With DFT (LDA), we obtain for MgZnO₂ (space group P3m1, no. 156) ((0001) plane strained biaxially by +1.5%, remaining dimensions unchanged) a theoretical energy band gap of 1.58 eV. In the lab, MgZnO2 (alloy, P63mc) shows a band gap of 4.5 eV (film).
With GW (G₀W₀@PBE), we obtain for K₂NaRhF₆ (space group Fm-3m, no. 225) a theoretical energy band gap of 5.86 eV.
Calculations on InGaN₂ (space group R3m, no. 160) (+3.6% strain along [0001], no Poisson relaxation) with DFT (PBEsol) yield a theoretical energy band gap of 0.00 eV. Experimentally, In0.5Ga0.5N (alloy, wurtzite, P63mc) has a band gap of 1.75 eV (film, 295 K, optical absorption).
With PBE0@PBE, we obtain for B₂PSb (space group R3m, no. 160) (under uniaxial strain of -1.5% in the [0001] direction) a theoretical energy band gap of 1.63 eV.